DFT results

crystal  method  volume [Å³/atom]  experiment
rutile MgF2  PBE  11.3  volume 10.73 Å³/atom (diffraction)